## Heusler AlCu2Ti, -2.4% isotropic strain within the (111) plane
r²SCAN results
atomic volume: 13 Å³/atom
experiment: unstrained AlCu2Ti (Fm-3m): volume 13.66 Å³/atom (diffraction)

## BaC2CoO6 [R-3m], nonmagnetic calculation
HSE results
N(E) within ~0.4 eV of EF: 0.211 states/eV per atom